compound & space group & system & method & remark & result & experiment \\
\hline
AgAu & P-6m2, no. 187 & - & DFT (PBEsol) & - & N(E) within ~0.2 eV of E$_{F}$ 0.243 states/eV per atom; average v$_{F}$ 12.03 10⁵ m/s & - \\
AuHfNbTi & P4mm, no. 99 & - & DFT (PBEsol) & - & N(E) within ~0.2 eV of E$_{F}$ 1.005 states/eV per atom; average v$_{F}$ 3.627 10⁵ m/s; Voigt–Reuss–Hill shear modulus 48.72 GPa; VRH-averaged elastic modulus E 132.0 GPa; C11 190.2 GPa; C12 142.1 GPa & - \\
Cs$_{2}$F$_{6}$InLi & P-3m1, no. 164 & - & DFT (PBEsol) & doubtful & orientationally averaged effective hole mass (harmonic average) 4.532 mₑ & - \\
ScNbO4 & C2/m & - & DD-PBE0 & - & calculated E$_{gap}$ 5.22 eV & ScNbO4 (monoclinic wolframite-type, P2/c): band gap = 4.8 eV (powder, UV-vis diffuse reflectance) \\
S$_{3}$SeTe$_{2}$V$_{3}$ & Cm, no. 8 & on the lattice of Mo3S3SeTe2 & DFT-LDA & - & net magnetic moment μ 0.00 μB per atom & - \\
Al$_{4}$As$_{2}$PSb & I-42m, no. 121 & +3% uniaxial strain along [100] & GFN1-xTB (tight binding) & - & energy difference ΔE with respect to the unstrained lattice 3.344 meV/atom; uniaxial stress σ (positive in tension) 1.685 GPa & - \\
GaAl2As2Sb & P3m1 & - & r²SCAN+rVV10 & - & m$_{e}$* 0.07 mₑ & - \\
Al$_{2}$AsB$_{2}$NP$_{2}$ & C2, no. 5 & - & HISS & - & calculated E$_{gap}$ 1.19 eV & - \\